CuSn2 in I4/mmm by PBE+D3(BJ) -> density of states within about 0.2 eV of the Fermi level 0.386 states/eV per atom, mean Fermi velocity 10.17 10⁵ m/s
hexagonal dicobalt germanide, at 8 GPa by DFT-PBE -> lattice constant a 3.957 Å, lattice constant c 4.934 Å, density 9.457 g/cm³, mean distance to the nearest neighbour 2.345 Å, shortest distance from Co to its first shell of neighbours 2.284 Å, longest distance from Co to its first shell of neighbours 2.596 Å [measured: Co2Ge (NiAs type, P63/mmc) at ambient pressure: a = 3.93, c = 5 Å (composition may deviate from nominal); Co2Ge (hexagonal, P63/mmc) at ambient pressure: density = 8.91 g/cm³ (theoretical)]
Ni3PtSi4 in Pm, at 5 GPa by DFT-PBE -> volume 12.7 Å³/atom
NaSb3O9 in P6/mmm, +2% biaxial strain in the (0001) plane, other dimensions held by DFT-PBE -> mean in-plane stress, positive in tension 6.144 GPa
MoNbN2 in P-6m2, at 10 GPa by MACE-MPA-0 (machine-learned potential) -> lowest optical phonon at the zone centre (negative if imaginary) 184.2 cm⁻¹
2H-barium manganese trioxide in P63/mmc, -2% biaxial strain in the (10-10) plane by SevenNet-0 (machine-learned potential) (remark: not the ground state) -> energy relative to the unstrained cell 6.154 meV/atom, mean in-plane stress, positive in tension -3.511 GPa
TiAl2MgO6 in R-3 by DFT-PBEsol -> formation energy -3.01 eV/atom
Al2GaInO6 in R3, -1.2% biaxial strain in the (0001) plane by WC -> electron effective mass 0.29 m_e
Ga2InBN4 in Pm by DFT-PBE -> calculated smallest direct gap 1.211 eV
Sn2Cu3Ni3 in R3m, at 4.5 GPa by DFT (LDA) -> density of states within about 0.2 eV of the Fermi level 0.437 states/eV per atom
MgSnO2 in P21/m by rev-vdW-DF2 -> calculated band gap 1.82 eV
HgMg2Li in Fm-3m by vdW-DF-C09 -> formation energy -0.35 eV/atom
Sr2H2ClBr in P4mm, -1.6% uniaxial strain along [100] by HSE06@PBE -> calculated band gap 5.07 eV
wurtzite magnesium monoxide in P63mc by revPBE -> elastic constant C33 128.8 GPa, elastic constant C44 56.55 GPa, Poisson's ratio (Hill average) 0.309, longitudinal speed of sound in a polycrystal 7.989 km/s, transverse speed of sound in a polycrystal 4.200 km/s, elastic Debye temperature 602.7 K [measured: MgO (Fm-3m): Poisson's ratio = 0.18 (295 K, Voigt-Reuss-Hill average of measured elastic constants), Debye temperature = 942 K (from elastic constants, from Voigt-Reuss-Hill speeds of measured elastic constants); MgO (periclase, Fm-3m): transverse speed of sound = 6.01 km/s (298 K, isotropic average from elastic moduli); MgO (rock salt, Fm-3m): longitudinal speed of sound = 9.709 km/s (293 K, Hill average of single-crystal constants, resonance)]
Ga2SeS in P-6m2 by PBE+D3(BJ) (remark: doubtful) -> density 4.538 g/cm³, lattice constant c 15.61 Å
3C-gallium monophosphide, +2.4% biaxial strain in the (001) plane by DFT-PBE (remark: without LO-TO splitting) -> highest zone-center phonon 333 cm-1 [measured: unstrained GaP (F-43m): highest zone-centre phonon = 366 cm⁻¹ (300 K, infrared reflectivity)]